DFT (PBE) run on Hf1 O4 V1 in Cmmm, -1.5% uniaxial strain along [001], other dimensions held finished: net spin moment = 0.17 μ_B/atom
DFT (PBE) run on Au1 Mn1 in Pm-3m, on the lattice of MnZn finished: net spin moment = 1.83 μ_B/atom
DFT (LDA) run on Se4 V1 W1 in P-6m2, on the lattice of WMoSe4 finished: net spin moment = 0.12 μ_B/atom
DFT (PBEsol) run on Co3 Fe1 in Pmm2, -0.5% biaxial strain in the (001) plane finished: net spin moment = 1.74 μ_B/atom
LDA+U run on I4 Mn1 Pb1 in R-3m, +1% biaxial strain in the (0001) plane, other dimensions held finished: net spin moment = 0.83 μ_B/atom
DFT (PBE) run on L12 Fe3Ga in Pm-3m, -1.6% uniaxial strain along [001] finished: net spin moment = 1.75 μ_B/atom
DFT (LDA) run on O8 Ta1 V3 in Pmmm, on the lattice of TaNb3O8 finished: net spin moment = 0.32 μ_B/atom
PBE+U run on Ni1 O6 Rb2 Sn2 in C222_1 finished: net spin moment = 0.18 μ_B/atom
PBE+U run on Rb2Nb4Cr2O13 in C2/m finished: net spin moment = 0.00 μ_B/atom
DFT (r2SCAN) run on Ba1 Mn2 O5 Y1 in P4/mmm (remark: not the ground state) finished: net spin moment = 0.97 μ_B/atom [measured: Ba1 Mn2 O5 Y1 (P4/nmm): saturation moment per atom 0.1056 μB (powder, magnetization)]
DFT (PBEsol) run on hexagonal close-packed Tm, -3% uniaxial strain along [11-20], other dimensions held finished: net spin moment = 1.11 μ_B/atom [measured: unstrained Tm (P63/mmc): saturation moment per atom 7.14 μB (low-temperature saturation magnetization)]
DFT (PBE) run on Hf2 Si3 Ti2 V1 in Pm, +1.5% biaxial strain in the (010) plane finished: net spin moment = 0.08 μ_B/atom